First-principles data

Calculations on TaNbB3 in C2/m (2 + 2 superlattice) with DFT-r2SCAN yield a density of 10.15 g/cm^3, a mean distance to the closest neighbouring atom of 2.045 Å, a unit cell dimension a of 19.45 Å, a b lattice parameter of 3.302 Å, a c of 6.244 Å and a conventional unit cell angle β of 90.00 °.
Calculations on F2 S1 Sc2 Se1 in Pmm2, #25 ((3,3) superlattice) with DFT-HSE06 yield a density of 4.592 g/cm^3, a mean distance to the closest neighbouring atom of 2.416 Å, a unit cell dimension a of 3.582 Å, a b lattice parameter of 10.78 Å, a c of 6.712 Å and an average distance from S to its 13 nearest neighbors of 2.922 Å.
Calculations on RbCuC2 in P4/mmm with DFT-r2SCAN yield a density of 2.883 g/cm^3, a mean distance to the closest neighbouring atom of 1.893 Å, a unit cell dimension a of 4.503 Å, a c of 4.914 Å and an average distance from Cu to its 2 nearest neighbors of 1.833 Å. As measured, it has a = 4.461, c = 4.918 Å (diffraction).
Calculations on Hf2 N2 Ti1 Zr1 in Pm, #6 ((1,1) superlattice) with DFT-r2SCAN yield a density of 9.673 g/cm^3, a mean distance to the closest neighbouring atom of 2.189 Å, a unit cell dimension a of 5.104 Å, a b lattice parameter of 3.190 Å, a c of 5.525 Å and a conventional unit cell angle β of 90.03 °.
Calculations on TiFe2Ga in P4/mmm with DFT-PBEsol yield a density of 7.955 g/cm^3, a mean distance to the closest neighbouring atom of 2.491 Å, a unit cell dimension a of 2.915 Å, a c of 5.634 Å and an average distance from Ga to its 8 nearest neighbors of 2.487 Å.
Calculations on Ca1 Ga7 Mg1 Sr1 in P$\bar{4}$m2, #115 ((2,2) superlattice) with DFT-r2SCAN yield a density of 5.114 g/cm^3, a mean distance to the closest neighbouring atom of 2.712 Å, a unit cell dimension a of 4.344 Å, a c of 22.02 Å, an average distance from Sr to its 16 nearest neighbors of 3.425 Å and an average distance from Ca to its 16 nearest neighbors of 3.397 Å.
With DFT-r2SCAN, we obtain for Al2 Ga1 In1 N3 P1 in R3m, #160 ((1,1) superlattice) a density of 4.597 g/cm^3, a mean distance to the closest neighbouring atom of 1.997 Å, a unit cell dimension a of 3.086 Å, a c of 40.94 Å, an average Ga nearest-neighbor distance of 1.912 Å and an average In nearest-neighbor distance of 2.236 Å.
Calculations on Ca4CdPb2 in R-3m with DFT-r2SCAN yield a density of 5.060 g/cm^3, a mean distance to the closest neighbouring atom of 3.294 Å, a unit cell dimension a of 5.426 Å, a c of 26.53 Å and an average distance from Pb to its 8 nearest neighbors of 3.321 Å.
With DFT-r2SCAN, we obtain for Ge4 Mo1 W1 in Cmmm, #65 ((1,1) superlattice) a density of 10.48 g/cm^3, a mean distance to the closest neighbouring atom of 2.667 Å, a unit cell dimension a of 4.698 Å, a b lattice parameter of 8.185 Å, a c of 4.699 Å and an average distance from W to its 10 nearest neighbors of 2.712 Å.
With DFT-PBEsol, we obtain for Fe2 Mo1 Ta4 W1 in P4/mmm, #123 ((1,1) superlattice) a density of 15.21 g/cm^3, a mean distance to the closest neighbouring atom of 2.690 Å, a unit cell dimension a of 3.138 Å, a c of 12.36 Å, an average distance from Mo to its 8 nearest neighbors of 2.726 Å and an average distance from W to its 8 nearest neighbors of 2.741 Å.
Calculations on IrRhCo8 in P21/m (2 + 2 superlattice) with DFT-PBEsol yield a density of 11.38 g/cm^3, a mean distance to the closest neighbouring atom of 2.439 Å, a unit cell dimension a of 6.134 Å, a b lattice parameter of 2.543 Å, a c of 14.53 Å and a conventional unit cell angle β of 99.17 °.
Calculations on Al2 Ca2 Ga2 Ge1 Sn1 in Cmm2, #35 ((2,2) superlattice) with DFT-r2SCAN yield a density of 4.580 g/cm^3, a mean distance to the closest neighbouring atom of 3.014 Å, a unit cell dimension a of 8.596 Å, a b lattice parameter of 8.981 Å, a c of 8.732 Å and an average distance from Ga to its 12 nearest neighbors of 3.116 Å.
Calculations on IrGe in P63/mmc with DFT-r2SCAN yield a density of 13.56 g/cm^3, a mean distance to the closest neighbouring atom of 2.535 Å, a unit cell dimension a of 3.690 Å, a c of 5.498 Å and an average distance from Ge to its 6 nearest neighbors of 2.535 Å.
With DFT-r2SCAN, we obtain for B2 Mo1 Re1 in P2/c, #13 ((2,2) superlattice) a density of 12.44 g/cm^3, a mean distance to the closest neighbouring atom of 2.072 Å, a unit cell dimension a of 4.373 Å, a b lattice parameter of 4.374 Å, a c of 8.754 Å and a conventional unit cell angle β of 104.4 °.
Calculations on Co2 Ge1 Sn1 Zn2 in Cm, #8 ((2,2) superlattice) with DFT-r2SCAN yield a density of 7.819 g/cm^3, a mean distance to the closest neighbouring atom of 2.440 Å, a unit cell dimension a of 8.365 Å, a b lattice parameter of 5.374 Å, a c of 8.314 Å and a conventional unit cell angle β of 90.14 °.
With DFT-PBEsol, we obtain for Li1 Sm1 Te2 in R$\bar{3}$m, #166 a density of 5.996 g/cm^3, a mean distance to the closest neighbouring atom of 3.034 Å, a unit cell dimension a of 4.403 Å, a c of 20.42 Å and an average distance from Li to its 6 nearest neighbors of 3.009 Å.
With DFT-r2SCAN, we obtain for BaPtRuGe2 in I-4m2 a density of 8.884 g/cm^3, a mean distance to the closest neighbouring atom of 2.661 Å, a unit cell dimension a of 4.201 Å, a c of 12.26 Å and an average distance from Pt to its 4 nearest neighbors of 2.460 Å.
Calculations on As2 In2 S1 Se4 Te1 in P3m1, #156 ((2,2) superlattice) with r²SCAN+rVV10 yield a density of 5.702 g/cm^3, a mean distance to the closest neighbouring atom of 2.686 Å, a unit cell dimension a of 3.906 Å, a c of 37.69 Å, an average distance from S to its 6 nearest neighbors of 2.797 Å and an average distance from Te to its 6 nearest neighbors of 3.006 Å.
With HSE06+D3, we obtain for F2 Ir2 Se1 Te1 in P3m1, #156 ((2,2) superlattice) a density of 9.656 g/cm^3, a mean distance to the closest neighbouring atom of 2.370 Å, a unit cell dimension a of 3.542 Å, a c of 19.91 Å, an average distance from Se to its 3 nearest neighbors of 2.379 Å and an average distance from Te to its 3 nearest neighbors of 2.489 Å.
Calculations on Cu3 Li1 in I4/mmm, #139 with DFT-r2SCAN yield a density of 7.096 g/cm^3, a mean distance to the closest neighbouring atom of 2.529 Å, a unit cell dimension a of 3.577 Å, a c of 7.227 Å and an average distance from Li to its 12 nearest neighbors of 2.538 Å.
With DFT-r2SCAN, we obtain for HfZrCu2SnSiP2 in Pmm2 (1 + 1 superlattice) a density of 7.769 g/cm^3, a mean distance to the closest neighbouring atom of 2.553 Å, a unit cell dimension a of 3.688 Å, a b lattice parameter of 3.689 Å, a c of 9.514 Å and an average distance from Hf to its 12 nearest neighbors of 2.915 Å.
Calculations on Co1 Mn1 Sn1 Zr1 in F$\bar{4}$3m, #216 with DFT-r2SCAN (remark: doubtful: the cells may be in different spin or electronic states, so their differences needn't come from the stated change) yield a density of 8.884 g/cm^3, a mean distance to the closest neighbouring atom of 2.699 Å and an average distance from Sn to its 8 nearest neighbors of 2.699 Å.
With DFT-PBEsol, we obtain for Al3 Co1 Ni2 Pt1 Ru1 in R3m, #160 ((2,2) superlattice) a density of 9.214 g/cm^3, a mean distance to the closest neighbouring atom of 2.485 Å, a unit cell dimension a of 4.122 Å, a c of 40.68 Å, an average distance from Ru to its 8 nearest neighbors of 2.518 Å and an average distance from Pt to its 8 nearest neighbors of 2.544 Å.
With DFT-r2SCAN, we obtain for Ge1 Sn1 Y2 in Amm2, #38 ((3,3) superlattice) a density of 6.099 g/cm^3, a mean distance to the closest neighbouring atom of 2.906 Å, a unit cell dimension a of 12.40 Å, a b lattice parameter of 4.378 Å, a c of 11.10 Å and an average distance from Sn to its 9 nearest neighbors of 3.122 Å.